Calculations on B2 IrAl (#221) with BLYP yield an atomic volume of 14 Å³ per atom. Calculations on B2 PdCu (#221) with PBE yield an atomic volume of 14 Å³ per atom. Measurements on PdCu (Pm-3m) find a volume of 13.34 Å³/atom (diffraction). Calculations on AgInCuSn (#6) (at a pressure of 6 GPa) with PET-MAD-S 1.6 (machine-learned potential) yield an atomic volume of 18 Å³ per atom. With PBEsol, we obtain for TiVMo2N4 (#187) an atomic volume of 9 Å³ per atom. Calculations on Hg6ZnSeTe6 (#160) (+1% (0001) biaxial strain) with PBE yield an atomic volume of 35 Å³ per atom. With MACE-MPA-0 (machine-learned potential), we obtain for SrSnS3 (#194) an atomic volume of 25 Å³ per atom. With GFN1-xTB (tight binding), we obtain for SiGe (#119) (-2.4% (001) biaxial strain) an atomic volume of 22 Å³ per atom. Calculations on copper monoxide (CuO) (#131) (at a pressure of 6 GPa) with PBE yield an atomic volume of 11 Å³ per atom. When CuO (C2/c) at ambient pressure is measured, the volume is 10.13 Å³/atom (diffraction). Calculations on MgCd3O4 (#156) (uniaxially strained by +0.5% along [0001]) with AM05 yield an atomic volume of 15 Å³ per atom. Calculations on δ′-dititanium nitride with CHGNet 0.3.0 (machine-learned potential) yield an atomic volume of 12 Å³ per atom. As measured, Ti2N (I41/amd) has a volume of 12.58 Å³/atom (diffraction). With GFN1-xTB (tight binding), we obtain for Ga7AlN2As6 (#146) an atomic volume of 19 Å³ per atom. Calculations on TlGeI3 (#160) (uniaxially strained by -0.8% along [0001]) with CHGNet 0.3.0 (machine-learned potential) yield an atomic volume of 57 Å³ per atom. With PW91, we obtain for Ga2ScB3N6 (P3m1) an atomic volume of 9 Å³ per atom. With revPBE, we obtain for magnesium silicon nitride (MgSiN2) (#166) an atomic volume of 9 Å³ per atom. Calculations on B5NP4 (R3m) with MACE-MPA-0 (machine-learned potential) yield an atomic volume of 11 Å³ per atom. With GFN1-xTB (tight binding), we obtain for Si3CGe2 (P3m1) (+2% biaxial strain in the (0001) plane) an atomic volume of 19 Å³ per atom. With r²SCAN, we obtain for LaPd2As2 (#139) an atomic volume of 20 Å³ per atom. With LDA, we obtain for germanium disulphide (GeS2) (#205) an atomic volume of 17 Å³ per atom. In the lab, GeS2 (I-42d) shows a volume of 22.88 Å³/atom (diffraction). Calculations on LiBS2 (R3m) (at 4 GPa) with AM05 yield an atomic volume of 14 Å³ per atom. With LDA, we obtain for Na4Cl3Br (#47) an atomic volume of 20 Å³ per atom. With PET-OMAD-S+D3(BJ) (machine-learned potential), we obtain for OsGe (#198) (+0.8% (111) biaxial strain) an atomic volume of 14 Å³ per atom. With PET-MAD-S 1.6 (machine-learned potential), we obtain for α-ditantalum carbide (at a pressure of 5 GPa) an atomic volume of 14 Å³ per atom. As measured, Ta2C (P-3m1) at ambient pressure has a volume of 13.77 Å³/atom (293 K, diffraction). With PBEsol, we obtain for LiCuMn4S8 (#216) an atomic volume of 16 Å³ per atom. With PBE, we obtain for hcp metallic silver (#194) an atomic volume of 18 Å³ per atom. Experimentally, Ag (P63/mmc) has a volume of 17.81 Å³/atom (diffraction). Calculations on sodium metagermanate (Na2GeO3) (#36) with PBE yield an atomic volume of 15 Å³ per atom. Experiment gives it a volume of 13.83 Å³/atom (diffraction). With rev-vdW-DF2, we obtain for molybdic oxide (MoO3) (#63) an atomic volume of 13 Å³ per atom. When MoO3 (Pnma) is measured, the volume is 12.69 Å³/atom (diffraction). With PBEsol, we obtain for chalcopyrite BeSnAs2 an atomic volume of 22 Å³ per atom. With rigid-ion Morse (force field), we obtain for MgZnO2 (#123) (uniaxially strained by +1.5% along [110]) an atomic volume of 9 Å³ per atom. Calculations on BST 50/50 (BaSrTi2O6) (#99) with PW91 yield an atomic volume of 13 Å³ per atom. With PET-OMat-S (machine-learned potential), we obtain for MoCrC2 (#194) (+0.5% (0001) biaxial strain) an atomic volume of 9 Å³ per atom. With PBEsol, we obtain for wurtzite AlSb (P63mc) (-1.5% biaxial strain in the (10-10) plane) an atomic volume of 29 Å³ per atom. In experiments on unstrained AlSb (F-43m), the volume is 28.86 Å³/atom (diffraction). Calculations on CdHgZn2Te4 (Cm) with PET-OMat-S (machine-learned potential) yield an atomic volume of 33 Å³ per atom.